DFT results

| compound | space group | case | experiment | functional | calculated direct band gap [eV] |
|---|---|---|---|---|---|
| ordered In0.5Ga0.5P | P3m1, trigonal | +3% [11-20]/[1-100] shear strain | unstrained In0.5Ga0.5P (alloy, F-43m): band gap = 1.9 eV (298 K, direct, random alloy (disordered Ga/In)) | HSE06@PBE | 1.301 |
| MgBe2P2 | P-3m1, trigonal | - | - | SCAN | 3.128 |
| Ga2AlAs3 | Imm2, orthorhombic | uniaxial strain ∥ [010]: +3% | - | revPBE | 0.415 |
| Li2TaSbO6 | C2/m, monoclinic | - | - | r2SCAN0 | 6.216 |
| CdF2 | - | two-dimensional crystal | - | DFT (PBEsol) | 3.796 |
| ordered CuGa0.5Al0.5Te2 | I-4, tetragonal | +1% biaxial strain parallel to (001) | CuGa0.5Al0.5Te2 (alloy, I-42d): band gap = 1.42 eV (nanostructure) | DFT (PBE) | 0.646 |
| ScNbO4 | P-4m2, tetragonal | at 6 GPa | ScNbO4 (monoclinic wolframite-type, P2/c) at ambient pressure: band gap = 4.8 eV (powder, UV-vis diffuse reflectance) | GW (G0W0 from PBE) | 3.284 |
| SiP | - | two-dimensional crystal | - | HSE06@PBE | 2.619 |